First-principles data

1. XeF2 (I4/mmm): r2SCAN+rVV10 gap slope with pressure -172 meV/GPa, calculated gap slope with log volume 2.84 eV, calculated least direct gap slope with log volume 2.98 eV, hydrostatic bulk modulus 16.5 GPa [experimental value: bulk modulus 9.8 GPa (solid, 298 K)]
2. CH3EuO7S (P41): r2SCAN+rVV10 gap slope with pressure 27.6 meV/GPa, calculated gap slope with log volume -1.69 eV, calculated least direct gap slope with log volume -1.73 eV, log moment slope with log volume 0.18, hydrostatic bulk modulus 61.5 GPa
3. Nb2P4O15 (P21): DFT-r2SCAN gap slope with pressure 48.0 meV/GPa, calculated gap slope with log volume -1.73 eV, calculated least direct gap slope with log volume -1.89 eV, hydrostatic bulk modulus 36.1 GPa
4. MoNaKO2F4 (P4/nmm): DFT-r2SCAN gap slope with pressure -6.9 meV/GPa, calculated gap slope with log volume 0.23 eV, calculated least direct gap slope with log volume 0.21 eV, hydrostatic bulk modulus 32.8 GPa
5. AuAgCs2Cl6 (I4/mmm): r2SCAN+rVV10 gap slope with pressure -183 meV/GPa, calculated gap slope with log volume 4.24 eV, calculated least direct gap slope with log volume 3.27 eV, hydrostatic bulk modulus 23.2 GPa
6. C11H21O2P (P-1): r2SCAN+rVV10 gap slope with pressure -41.2 meV/GPa, calculated gap slope with log volume 0.41 eV, calculated least direct gap slope with log volume 0.34 eV, hydrostatic bulk modulus 10.0 GPa
7. α-PtNa2O3 (C2/c): DFT-r2SCAN gap slope with pressure 30.3 meV/GPa, calculated gap slope with log volume -3.27 eV, calculated least direct gap slope with log volume -2.96 eV, hydrostatic bulk modulus 108 GPa
8. ordered Sr0.5Ca0.5MnO3 (I-42m): r2SCAN+U gap slope with pressure 24.7 meV/GPa, calculated gap slope with log volume -4.73 eV, calculated least direct gap slope with log volume -4.71 eV, log moment slope with log volume 0.48, hydrostatic bulk modulus 191 GPa
9. CoTa2S6 (C2/m): r2SCAN+rVV10 gap slope with pressure -17.9 meV/GPa, calculated gap slope with log volume 0.57 eV, calculated least direct gap slope with log volume 0.54 eV, log moment slope with log volume 0.08, hydrostatic bulk modulus 32.0 GPa
10. triclinic Ca5As3O12F apatite: DFT-r2SCAN gap slope with pressure 46.2 meV/GPa, calculated gap slope with log volume -3.67 eV, calculated least direct gap slope with log volume -3.25 eV, hydrostatic bulk modulus 79.4 GPa
11. RhNiSr3O6 (R-3c): r2SCAN+U gap slope with pressure -7.1 meV/GPa, calculated gap slope with log volume 0.85 eV, calculated least direct gap slope with log volume 0.79 eV, log moment slope with log volume 0.46, hydrostatic bulk modulus 119 GPa
12. albertiniite (FeSO3·3H2O): r2SCAN+U+rVV10 gap slope with pressure -13.6 meV/GPa, calculated gap slope with log volume 0.53 eV, calculated least direct gap slope with log volume 0.31 eV, log moment slope with log volume 0.01, hydrostatic bulk modulus 38.9 GPa
13. RbAuH4 (C2/c): DFT-r2SCAN gap slope with pressure -134 meV/GPa, calculated gap slope with log volume 1.46 eV, calculated least direct gap slope with log volume 0.74 eV, hydrostatic bulk modulus 10.9 GPa
14. TcBr2 (C2/m): r2SCAN+rVV10 gap slope with pressure 6.7 meV/GPa, calculated gap slope with log volume -0.11 eV, calculated least direct gap slope with log volume 1.16 eV, hydrostatic bulk modulus 16.9 GPa
15. orthorhombic Ga2Se3: r2SCAN+rVV10 gap slope with pressure 47.7 meV/GPa, calculated gap slope with log volume -1.77 eV, calculated least direct gap slope with log volume -1.60 eV, hydrostatic bulk modulus 37.0 GPa [experimental value: Ga2Se3 (Cc): bulk modulus 51 GPa (powder, high-pressure X-ray diffraction)]
16. C6H16CdN2O11 (C2/c): r2SCAN+rVV10 gap slope with pressure -8.7 meV/GPa, calculated gap slope with log volume 0.16 eV, calculated least direct gap slope with log volume 0.14 eV, hydrostatic bulk modulus 18.9 GPa